A dilute Mo solute in C$_2$GaZr$_3$ (P6$_3$/mmc) was studied in r²SCAN, where its dilute heat of solution of Mo equals 0.34 eV, its enthalpy of solution of Mo at saturation equals 0.41 eV and its ΔV$_{rel}$(Mo) equals -8.7 Å3.
Interstitial O in MgHgTe2 (R3m) was studied in the study of a defect (r²SCAN+rVV10, against HSE06's band edges), where its defect formation energy E$_f$ (E$_F$ at midgap, most favorable chemical potentials) equals 2.64 eV and its interstitial formation energy at mid-gap (elemental reference) equals -1.44 eV.
SSb$_4$Se$_2$ (R$\bar{3}$m) was studied in r²SCAN+D4, where its atomic volume equals 28 Å^3/atom.
GeTa (Pnma) was studied in r²SCAN, where its formation energy from the elements equals -0.1 eV atom⁻¹.
Within r²SCAN+rVV10, chalcopyrite ZnSnP2 (I-42d) is found to have an elongation of the Wulff shape of 1.083, a Wulff shape flatness of 1, a Wulff area ratio A$_{hkl}$/A$_{total}$ for the dominant form of 34 %, a Wulff-shape surface energy Σγ_hkl A$_{hkl}$/ΣA_hkl of 1.00 J m-2, an energy of formation for a particle 5 nanometres in size of -0.093 eV atom⁻¹ and a Wadell sphericity of the Wulff polyhedron of 0.97.
O$_5$Pb$_3$Ti (P2$_1$) was studied in r²SCAN+rVV10, where its shear modulus μ equals 24 GPa and its Young's modulus (Y) equals 58 GPa.
Cd$_2$HgMgSe$_4$ (I$\bar{4}$2m) was studied in HSEsol, where its calculated energy band gap equals 1.5 eV.
Ga$_2$O$_6$Sr$_3$ (I4/mmm) was studied in r²SCAN, where its ρ$_{calc}$ equals 5.52 g cm⁻³, its formation energy ΔE$_{cp}$ relative to the most competing phases equals 15 meV/atom and its cohesive energy equals 5.18 eV atom⁻¹.
Sm2Co5Ga2 (R-3m) (no spin) was studied in r²SCAN, where its ρ$_{calc}$ equals 9.21 g cm⁻³ and its DOS at the Fermi level equals 1.13 per eV per atom.
Nb$_{16}$O$_{32}$SnSr$_7$ (Cm) was studied in r²SCANh, where its total magnetic moment per atom equals 0.0 Bohr magnetons per atom.
Within r²SCAN, the (010) surface of M-type lutetium tantalate is found to have an ionization potential of 8.0 eV.
Within r²SCAN, NTi$_6$ (P$\bar{3}$1c) is found to have a K$_0$ of 140 GPa.
AgSbSe (Pnma) was studied in HSE, where its calculated energy band gap equals 0.6 eV.
Within r²SCAN, the (311) surface of AuCu$_4$Gd (F$\bar{4}$3m) is found to have a surface energy of 1.5 J m-2.
Within r²SCAN+rVV10, PdTe$_2$Y$_6$ (Pnma) is found to have a formation energy from the elements of -0.9 eV atom⁻¹.
Within r²SCAN, DyFeTc (Imma) is found to have a K$_0$ of 130 GPa.
orthorhombic distrontium silicide was studied in r²SCAN, where its ρ$_{calc}$ equals 3.37 g cm⁻³, its formation energy ΔE$_{cp}$ relative to the most competing phases equals -35 meV/atom and its cohesive energy equals 3.22 eV atom⁻¹.
Within r²SCAN+rVV10, the (001) surface of BaNd$_2$O$_7$Sc$_2$ (P4$_2$/mnm) (remark: from the mean of two faces 1.4 eV apart; 4f levels left out) is found to have an electron affinity (semilocal DFT) of 0.52 eV and an IE (semilocal DFT) of 4.61 eV.
The (013) surface of BaSb$_2$ (P2$_1$/m) was studied in r²SCAN+rVV10, where its E$_{vac}$ − E$_F$ equals 3.4 eV.
Within r²SCAN, HfZrC (Imma) is found to have a ρ$_{calc}$ of 9.20 g cm⁻³, a formation energy ΔE$_{cp}$ relative to the most competing phases of 11 meV/atom, a cohesive energy of 7.31 eV atom⁻¹ and a DOS at the Fermi level of 0.31 per eV per atom.
Within a Pourbaix diagram (r²SCAN, with tabulated energies of ions and oxides), C$_2$HfTi$_2$ (R$\bar{3}$m) (pH: 7) is found to have a Gibbs free energy relative to the stable Pourbaix phases at 0 V and pH 7 of 2.36 eV atom⁻¹, a mole fraction of constituent elements other than O and H leached or evolved as gas at 0 V, pH 7 of 40 % and a volume ratio of oxygen-containing solid products to the parent phase at pH 7 and 0 V of 1.5.
The (02$\bar{2}$1) surface of Nb$_3$W$_5$ (R$\bar{3}$m) was studied in r²SCAN, where its E$_{vac}$ − E$_F$ equals 3.6 eV.
Within LDA, inverse spinel magnesium indium sulfide (Imma) is found to have a formation energy from the elements of -0.9 eV atom⁻¹.
Within r²SCAN, the (02-21) surface of TiSn15S32 (R-3m) is found to have an ionization potential of 5.7 eV.